ordered In$_{0.2}$Ga$_{0.6}$Al$_{0.2}$Sb (space group #160), (0001) in-plane biaxial strain of -2% by r2SCAN meta-GGA -> a-axis length 4.316 angstrom, cell parameter along the c axis 54.51 angstrom, ρ 5.437 g/cm³, nearest-neighbor distance averaged over all atoms 2.656 angstrom, minimum distance from Al to its nearest neighbors 2.652 angstrom, largest Al–ligand distance in the first coordination shell 2.674 angstrom
AuCo$_2$Fe$_2$Ti (space group #44) by r2SCAN meta-GGA (remark: doubtful) -> a-axis length 4.812 angstrom, lattice parameter b 4.823 angstrom, cell parameter along the c axis 6.753 angstrom, ρ 10.05 g/cm³, nearest-neighbor distance averaged over all atoms 2.520 angstrom, minimum distance from Fe to its nearest neighbors 2.394 angstrom
CsNa$_2$P (space group #160) by r2SCAN meta-GGA -> a-axis length 4.979 angstrom, cell parameter along the c axis 19.52 angstrom, ρ 2.494 g/cm³, nearest-neighbor distance averaged over all atoms 3.038 angstrom
CSi$_6$Sn$_3$ (space group #44), (001) in-plane biaxial strain of +2% by GGA-PBEsol -> a-axis length 3.967 angstrom, lattice parameter b 3.992 angstrom, cell parameter along the c axis 27.79 angstrom, ρ 4.050 g/cm³, nearest-neighbor distance averaged over all atoms 2.355 angstrom, minimum distance from C to its nearest neighbors 2.140 angstrom
SrLaCu2Sb2 (space group P-3m1) by r2SCAN meta-GGA -> a-axis length 4.446 angstrom, cell parameter along the c axis 8.936 angstrom, ρ 6.483 g/cm³, nearest-neighbor distance averaged over all atoms 2.828 angstrom
BaZnGe (space group P4/nmm) by r2SCAN meta-GGA -> a-axis length 4.558 angstrom, cell parameter along the c axis 7.659 angstrom, ρ 5.746 g/cm³, nearest-neighbor distance averaged over all atoms 2.900 angstrom, mean interatomic distance between zinc and its 4 nearest neighbouring atoms 2.695 angstrom
LaGaAl (space group P-6m2) by GGA-PBEsol -> a-axis length 4.339 angstrom, cell parameter along the c axis 4.375 angstrom, ρ 5.484 g/cm³, nearest-neighbor distance averaged over all atoms 2.779 angstrom
FrK2F3 (space group P-3m1), -1.2% uniaxial strain along [0001] by r2SCAN meta-GGA -> a-axis length 3.985 angstrom, cell parameter along the c axis 9.573 angstrom, ρ 4.517 g/cm³, nearest-neighbor distance averaged over all atoms 2.757 angstrom, minimum distance from F to its nearest neighbors 2.706 angstrom, largest F–ligand distance in the first coordination shell 3.008 angstrom
CuLaS$_3$Sn (space group #11) by GGA-PBEsol -> a-axis length 4.035 angstrom, lattice parameter b 10.78 angstrom, cell parameter along the c axis 6.597 angstrom, ρ 5.071 g/cm³, nearest-neighbor distance averaged over all atoms 2.466 angstrom, lattice angle β of the conventional cell 107.7 °
Ba2AlTaO6 (space group Fm-3m) by HSE06 hybrid DFT -> a-axis length 7.956 angstrom, ρ 7.630 g/cm³, nearest-neighbor distance averaged over all atoms 2.146 angstrom
ordered Ga$_{0.75}$Al$_{0.25}$P$_{0.25}$Sb$_{0.75}$ (space group #160) by r2SCAN meta-GGA -> a-axis length 4.235 angstrom, cell parameter along the c axis 41.41 angstrom, ρ 4.899 g/cm³, nearest-neighbor distance averaged over all atoms 2.545 angstrom
CuHf$_2$In (space group #123) by r2SCAN meta-GGA -> a-axis length 3.097 angstrom, cell parameter along the c axis 7.890 angstrom, ρ 11.74 g/cm³, nearest-neighbor distance averaged over all atoms 2.870 angstrom
BiCl$_2$LaO$_2$ (space group #99) by r2SCAN meta-GGA -> a-axis length 4.017 angstrom, cell parameter along the c axis 7.139 angstrom, ρ 6.498 g/cm³, nearest-neighbor distance averaged over all atoms 2.592 angstrom
N$_3$Na (space group #166) by GGA-PBEsol -> a-axis length 3.642 angstrom, cell parameter along the c axis 15.24 angstrom, ρ 1.850 g/cm³, nearest-neighbor distance averaged over all atoms 1.510 angstrom, mean interatomic distance between sodium and its 6 nearest neighbouring atoms 2.505 angstrom [observed: a = 3.646, c = 15.223 Å (diffraction), density = 1.846 g/cm³ (hexagonal, 293 K)]
BaBi$_2$O$_4$ (space group #12), (100) in-plane biaxial strain of -1.2% by r2SCAN+D3(BJ) -> a-axis length 19.80 angstrom, lattice parameter b 4.376 angstrom, cell parameter along the c axis 6.078 angstrom, ρ 7.816 g/cm³, nearest-neighbor distance averaged over all atoms 2.150 angstrom, minimum distance from Ba to its nearest neighbors 2.637 angstrom
IrScZn$_2$ (space group #139) by r2SCAN meta-GGA -> a-axis length 3.925 angstrom, cell parameter along the c axis 7.859 angstrom, ρ 10.09 g/cm³, nearest-neighbor distance averaged over all atoms 2.775 angstrom
Cd$_2$HgS$_2$Se (space group #8) by HSE06 hybrid DFT -> a-axis length 4.233 angstrom, lattice parameter b 5.976 angstrom, cell parameter along the c axis 7.328 angstrom, ρ 5.879 g/cm³, nearest-neighbor distance averaged over all atoms 2.568 angstrom, mean interatomic distance between selenium and its 4 nearest neighbouring atoms 2.654 angstrom
alpha-CuInSe$_2$, (110) in-plane biaxial strain of +0.8% by r2SCAN meta-GGA -> a-axis length 5.807 angstrom, cell parameter along the c axis 11.77 angstrom, ρ 5.631 g/cm³, nearest-neighbor distance averaged over all atoms 2.478 angstrom, minimum distance from In to its nearest neighbors 2.625 angstrom, largest In–ligand distance in the first coordination shell 2.630 angstrom [observed: unstrained CuInSe2 (I-42d): density = 5.75 g/cm³; unstrained CuInSe2 (chalcopyrite, I-42d): a = 5.782, c = 11.564 Å]
SrAlGaB2O7 (space group R3), -3% biaxial strain in the (0001) plane by HSE06 hybrid DFT -> a-axis length 4.771 angstrom, cell parameter along the c axis 25.27 angstrom, ρ 3.180 g/cm³, nearest-neighbor distance averaged over all atoms 1.539 angstrom, minimum distance from B to its nearest neighbors 1.361 angstrom, largest B–ligand distance in the first coordination shell 1.362 angstrom
ordered In$_{0.2}$Al$_{0.8}$N (space group #44) by r2SCAN meta-GGA -> a-axis length 3.163 angstrom, lattice parameter b 15.95 angstrom, cell parameter along the c axis 4.481 angstrom, ρ 4.300 g/cm³, nearest-neighbor distance averaged over all atoms 1.910 angstrom
Hf$_2$N$_3$Na (space group #164), (0001) in-plane biaxial strain of -0.5% by HSE06 hybrid DFT -> a-axis length 3.223 angstrom, cell parameter along the c axis 8.348 angstrom, ρ 9.329 g/cm³, nearest-neighbor distance averaged over all atoms 2.219 angstrom, minimum distance from Na to its nearest neighbors 2.573 angstrom, largest Na–ligand distance in the first coordination shell 2.573 angstrom
GaAl6P4As3 (space group R3m), +1% biaxial strain in the (11-20) plane by GGA-PBEsol -> a-axis length 3.950 angstrom, cell parameter along the c axis 68.02 angstrom, ρ 3.171 g/cm³, nearest-neighbor distance averaged over all atoms 2.399 angstrom, minimum distance from Al to its nearest neighbors 2.382 angstrom, largest Al–ligand distance in the first coordination shell 2.472 angstrom
LaPt$_2$ScZn (space group #119), (001) in-plane biaxial strain of +3% by r2SCAN meta-GGA -> a-axis length 4.215 angstrom, cell parameter along the c axis 12.04 angstrom, ρ 9.926 g/cm³, nearest-neighbor distance averaged over all atoms 2.800 angstrom, minimum distance from Zn to its nearest neighbors 2.682 angstrom, largest Zn–ligand distance in the first coordination shell 2.981 angstrom
AtH$_2$Na$_3$ (space group #139), (001) in-plane biaxial strain of -1% by r2SCAN meta-GGA -> a-axis length 4.537 angstrom, cell parameter along the c axis 12.11 angstrom, ρ 3.744 g/cm³, nearest-neighbor distance averaged over all atoms 2.488 angstrom, minimum distance from At to its nearest neighbors 3.208 angstrom, largest At–ligand distance in the first coordination shell 3.208 angstrom